{"formula": "Mn(NO3)2", "sg": "Pa-3", "xc": "r2SCAN+U", "bulk modulus [GPa]": 34}
{"formula": "AcTiO3", "sg": "Pm-3m", "xc": "r2SCAN meta-GGA", "bulk modulus [GPa]": 184}
{"formula": "orthorhombic Zr2CdTl", "sg": "Cmmm, #65", "xc": "r2SCAN meta-GGA", "bulk modulus [GPa]": 99}
{"formula": "tetradymite-type Hf2PTe2", "sg": "R-3m", "xc": "r2SCAN+D4", "bulk modulus [GPa]": 40}
{"formula": "rhombohedral Cu3TaTe3S", "sg": "R3m, #160", "xc": "r2SCAN+rVV10", "bulk modulus [GPa]": 41}
{"formula": "monoclinic LiMoO3", "sg": "Cc, #9", "xc": "r2SCAN+U", "bulk modulus [GPa]": 138}
{"formula": "orthorhombic TlGeI3", "sg": "Pnma, #62", "xc": "r2SCAN+rVV10", "bulk modulus [GPa]": 22}
{"formula": "hexagonal Nb2MoGaC2", "sg": "P6_3/mmc, #194", "xc": "r2SCAN meta-GGA", "bulk modulus [GPa]": 218}
{"formula": "Ca3Ni4Ge4", "sg": "I-43m", "xc": "r2SCAN meta-GGA", "bulk modulus [GPa]": 96}
{"formula": "eta-Fe2C", "xc": "r2SCAN meta-GGA", "bulk modulus [GPa]": 236}
{"formula": "tetragonal GaGe2Bi", "sg": "I-42d, #122", "xc": "r2SCAN+rVV10", "bulk modulus [GPa]": 55}
{"formula": "hexagonal Sc2MgN", "sg": "P6_3/mmc, #194", "xc": "r2SCAN meta-GGA", "bulk modulus [GPa]": 79}
{"formula": "ErV3O9", "sg": "C2/c", "xc": "r2SCAN meta-GGA", "bulk modulus [GPa]": 30}
{"formula": "rhombohedral Mg4NiO4(OH)2", "sg": "R-3m, #166", "xc": "r2SCAN+U+rVV10", "bulk modulus [GPa]": 115}
{"formula": "CuAs2O6", "sg": "C2/m", "xc": "r2SCAN+U", "bulk modulus [GPa]": 163}
{"formula": "LiBiS2", "sg": "I41/amd", "xc": "r2SCAN+rVV10", "bulk modulus [GPa]": 56}
{"formula": "orthorhombic Gd3Pd4Si4", "sg": "Immm, #71", "xc": "r2SCAN+rVV10", "bulk modulus [GPa]": 130}
{"formula": "orthorhombic AuSbS", "sg": "Pnma, #62", "xc": "r2SCAN+rVV10", "bulk modulus [GPa]": 59}
{"formula": "cubic LiHg12", "sg": "Im-3, #204", "xc": "r2SCAN+rVV10", "bulk modulus [GPa]": 30}
{"formula": "rhombohedral BiSc(BO3)2", "sg": "R-3, #148", "xc": "r2SCAN meta-GGA", "bulk modulus [GPa]": 151}
{"formula": "monoclinic Al2Ti7O15", "sg": "C2/m, #12", "xc": "r2SCAN meta-GGA", "bulk modulus [GPa]": 215}
{"formula": "Zr8C4N3", "sg": "R-3m", "xc": "r2SCAN meta-GGA", "bulk modulus [GPa]": 220}
{"formula": "cubic Y15Au16Sb", "sg": "Fm-3m, #225", "xc": "r2SCAN meta-GGA", "bulk modulus [GPa]": 91}
{"formula": "BaCN2", "sg": "R-3c", "experiment": "BaCN2 (tetragonal, I4/mcm): bulk modulus 69 GPa (powder, 300 K, high-pressure synchrotron X-ray diffraction in diamond anvil cell)", "xc": "r2SCAN meta-GGA", "bulk modulus [GPa]": 40}